Computed values

monoclinic Au2N2C2SO [#6], (001) biaxial strain, ε = +2% by r²SCAN+D3(BJ) -> V/N 17.9 Å3/atom
tetragonal Al2CS [#115] by DFT-LDA -> V/N 14.8 Å3/atom
monoclinic K2CdThTe4 [#10] by r²SCAN+D4 -> V/N 36.1 Å3/atom
triclinic Ag2HgBr2I2 [#1], (010) biaxial strain, ε = +0.75% by GFN1-xTB (tight binding) -> V/N 35.6 Å3/atom
Hf2AlN MAX phase [P63/mmc] by DFT (r2SCAN) -> V/N 15.6 Å3/atom
tetragonal BeMgCd2Te4 [#111] by DFT (r2SCAN) -> V/N 31.3 Å3/atom
L12 TaRh3 [#221], uniaxially strained by -2.4% along [001] by r²SCAN+rVV10 -> V/N 14.3 Å3/atom; vs measured: unstrained TaRh3 (Pm-3m): volume = 14.38 Å³/atom (diffraction)
2H delafossite CuGaO2 by DFT-LDA -> V/N 10.8 Å3/atom; vs measured: CuGaO2 (R-3m): volume = 11.32 Å³/atom (diffraction)